Simulation summary

## Ti2IrSi2 [Immm]
AM05 results
computed band gap: 0.00 eV

## NiCu4Al5 [P4/mmm]
PET-OMat-S (machine-learned potential) results
bulk modulus K: 122 GPa

## SiGe [P6_3mc], biaxial ε_∥ = -0.5%, (10-10) plane
r²SCAN results
remark: without LO-TO splitting
top zone-centre optical mode: 419 1/cm
experiment: Si0.5Ge0.5 (diamond-type random alloy, Fd-3m): highest zone-centre phonon = 490 cm⁻¹ (film, 300 K, Raman scattering)

## RbMg3ZnPAs2 [Pmm2]
r²SCAN results
formation energy from the elements: -0.71 eV atom⁻¹